{"compound": "hexagonal Na3Sb", "space_group": "P63/mmc", "method": "PBE", "lattice parameter a [angstrom]": 5.372, "cell parameter along the c axis [angstrom]": 9.550, "experimental value": "a = 5.37 Å (hP8)"}
{"compound": "tetragonal pentamolybdenum trisilicide", "space_group": "I4/mcm", "method": "r²SCAN", "lattice parameter a [angstrom]": 9.640, "cell parameter along the c axis [angstrom]": 4.895, "experimental value": "a = 9.648, c = 4.913 Å (W5Si3 type)"}
{"compound": "cubic MnV2O4", "space_group": "Fd-3m", "method": "vdW-DF-cx", "lattice parameter a [angstrom]": 8.376, "experimental value": "a = 8.522 Å (cubic spinel, 298 K)"}
{"compound": "aragonite-type lead carbonate", "method": "HSEsol", "lattice parameter a [angstrom]": 6.071, "b lattice parameter [angstrom]": 5.135, "cell parameter along the c axis [angstrom]": 8.453, "experimental value": "a = 5.182, b = 8.495, c = 6.144 Å (aragonite type, single crystal, 300 K, Pmcn setting, single-crystal XRD, on the paper's own axes)"}
{"compound": "hexagonal Pd2Ge", "space_group": "P-62m", "method": "optB86b-vdW", "lattice parameter a [angstrom]": 6.761, "cell parameter along the c axis [angstrom]": 3.420, "experimental value": "a = 6.712, c = 3.408 Å (Fe2P type)"}
{"compound": "gamma-titanium aluminide", "method": "AM05", "lattice parameter a [angstrom]": 2.797, "cell parameter along the c axis [angstrom]": 4.032, "experimental value": "TiAl (tetragonal P4/mmm): a = 2.826, c = 4.074 Å (phase in multiphase Dy-doped Ti-Al alloy, XRD Rietveld refinement)"}
{"compound": "CrB-type nickel monoboride", "method": "RPBE", "lattice parameter a [angstrom]": 2.974, "b lattice parameter [angstrom]": 7.412, "cell parameter along the c axis [angstrom]": 3.000, "experimental value": "a = 2.93 Å (oC8, on the paper's own axes)"}
{"compound": "tetragonal Mn3Ta2O8", "space_group": "I41/a", "method": "HSE06", "lattice parameter a [angstrom]": 11.273, "cell parameter along the c axis [angstrom]": 9.817, "experimental value": "a = 11.273 Å (tetragonal anion-deficient fluorite-related, 300 K, powder neutron diffraction)"}
{"compound": "monoclinic rubidium tetrachloroaurate", "space_group": "C2/c", "method": "r²SCAN", "lattice parameter a [angstrom]": 12.463, "b lattice parameter [angstrom]": 5.905, "cell parameter along the c axis [angstrom]": 9.984, "lattice angle β [°]": 101.14, "experimental value": "b = 5.902 Å (crystal structure determination, on the paper's own axes)"}
{"compound": "cubic rhenium monosilicide", "space_group": "P213", "method": "PBE0", "lattice parameter a [angstrom]": 4.754, "experimental value": "a = 4.775 Å (powder)"}
{"compound": "tetragonal EuPd2Si2", "space_group": "I4/mmm", "method": "HSE06+D3", "lattice parameter a [angstrom]": 4.186, "cell parameter along the c axis [angstrom]": 9.756, "experimental value": "a = 4.242, c = 9.88 Å (295 K, synchrotron powder X-ray diffraction)"}
{"compound": "cubic rhodium", "space_group": "Fm-3m", "method": "r²SCAN", "lattice parameter a [angstrom]": 3.801, "experimental value": "a = 3.8 Å (cubic close packed, electrolytically deposited)"}
{"compound": "orthorhombic germanium monosulfide", "space_group": "Pnma", "method": "r²SCAN", "lattice parameter a [angstrom]": 10.827, "b lattice parameter [angstrom]": 3.596, "cell parameter along the c axis [angstrom]": 4.552, "experimental value": "a = 10.44, b = 3.65, c = 4.3 Å (diffraction, on the paper's own axes)"}
{"compound": "cesium silver indium chloride double perovskite", "space_group": "Fm-3m", "method": "BLYP", "lattice parameter a [angstrom]": 10.907, "experimental value": "a = 10.481 Å (cubic double perovskite (elpasolite), powder XRD)"}
{"compound": "triclinic Pb2V2O5(SeO3)2", "space_group": "P-1", "method": "revTPSS", "lattice parameter a [angstrom]": 6.866, "b lattice parameter [angstrom]": 7.195, "cell parameter along the c axis [angstrom]": 9.868, "α [°]": 96.60, "lattice angle β [°]": 93.61, "γ [°]": 95.68}
{"compound": "ε-tellurium tetraiodide", "method": "optB88-vdW", "lattice parameter a [angstrom]": 16.964, "cell parameter along the c axis [angstrom]": 11.810, "experimental value": "a = 16.12, c = 11.2 Å (tetragonal, X-ray diffraction)"}
{"compound": "orthorhombic gadolinium monosilicide", "space_group": "Pnma", "method": "r²SCAN", "lattice parameter a [angstrom]": 7.962, "b lattice parameter [angstrom]": 3.872, "cell parameter along the c axis [angstrom]": 5.786, "experimental value": "a = 7.973, b = 3.858, c = 5.753 Å (diffraction, on the paper's own axes)"}
{"compound": "orthorhombic barium hydride", "method": "PBE", "lattice parameter a [angstrom]": 6.822, "b lattice parameter [angstrom]": 4.157, "experimental value": "a = 6.782, b = 4.16, c = 7.843 Å (orthorhombic cotunnite-type, 298 K, Pnma setting, neutron powder diffraction, on the paper's own axes)"}
{"compound": "alpha-cesium chloride", "method": "MS2", "lattice parameter a [angstrom]": 4.141, "experimental value": "a = 4.12 Å"}
{"compound": "Eu3In2P4", "space_group": "Pnnm", "method": "RPBE", "lattice parameter a [angstrom]": 6.779, "b lattice parameter [angstrom]": 16.149, "cell parameter along the c axis [angstrom]": 4.344, "experimental value": "a = 6.699, b = 16.097, c = 4.271 Å (90 K, diffraction, on the paper's own axes)"}
{"compound": "skutterudite CoAs3", "space_group": "Im-3", "method": "r2SCANh", "lattice parameter a [angstrom]": 8.172, "experimental value": "a = 8.189 Å (skutterudite, X-ray diffraction)"}
{"compound": "orthorhombic GdNi", "space_group": "Cmcm", "method": "PBEsol", "lattice parameter a [angstrom]": 3.688, "b lattice parameter [angstrom]": 10.114, "cell parameter along the c axis [angstrom]": 4.172, "experimental value": "a = 3.778, b = 10.365, c = 4.221 Å (diffraction, on the paper's own axes)"}
{"compound": "B33 ZrPt", "method": "r²SCAN", "lattice parameter a [angstrom]": 3.442, "b lattice parameter [angstrom]": 10.399, "cell parameter along the c axis [angstrom]": 4.279}
{"compound": "hexagonal perovskite Ba5Nb4O15", "method": "PBEsol", "lattice parameter a [angstrom]": 5.767, "cell parameter along the c axis [angstrom]": 11.724, "experimental value": "a = 5.795, c = 11.788 Å (298 K, diffraction)"}
{"compound": "tetragonal neodymium tetraboride", "space_group": "P4/mbm", "method": "LDA", "lattice parameter a [angstrom]": 7.139, "cell parameter along the c axis [angstrom]": 4.058, "experimental value": "a = 7.217, c = 4.102 Å (tetragonal)"}
{"compound": "orthorhombic Pd2Ga", "space_group": "Pnma", "method": "rev-vdW-DF2", "lattice parameter a [angstrom]": 5.536, "b lattice parameter [angstrom]": 4.076, "cell parameter along the c axis [angstrom]": 7.842, "experimental value": "a = 5.483, b = 4.056, c = 7.786 Å (295 K, diffraction, on the paper's own axes)"}
{"compound": "monoclinic mercurous sulfate", "space_group": "P2/c", "method": "vdW-DF-cx", "lattice parameter a [angstrom]": 6.277, "b lattice parameter [angstrom]": 4.466, "cell parameter along the c axis [angstrom]": 8.468, "lattice angle β [°]": 92.34, "experimental value": "a = 6.277, b = 4.429, c = 8.36 Å (single crystal, 295 K, single-crystal X-ray diffraction, on the paper's own axes)"}
{"compound": "B2 HfRh", "method": "HSE06", "lattice parameter a [angstrom]": 3.256, "experimental value": "a = 3.227 Å (diffraction)"}
{"compound": "Heusler Ru2MnSi", "method": "r²SCAN", "lattice parameter a [angstrom]": 5.883, "experimental value": "a = 5.887 Å (powder)"}
{"compound": "triclinic K2Au2SnS4", "space_group": "P-1", "method": "vdW-DF2", "lattice parameter a [angstrom]": 7.495, "b lattice parameter [angstrom]": 8.423, "cell parameter along the c axis [angstrom]": 9.582, "α [°]": 71.53, "lattice angle β [°]": 82.71, "γ [°]": 68.87}
{"compound": "tetragonal pentaniobium trisilicide", "space_group": "I4/mcm", "method": "optB86b-vdW", "lattice parameter a [angstrom]": 6.581, "cell parameter along the c axis [angstrom]": 11.872, "experimental value": "a = 10.04, c = 5.081 Å (β, W5Si3 type)"}
{"compound": "ErSi2", "space_group": "P6/mmm", "method": "revTPSS", "lattice parameter a [angstrom]": 4.054, "cell parameter along the c axis [angstrom]": 3.811, "experimental value": "a = 3.78 Å (hexagonal)"}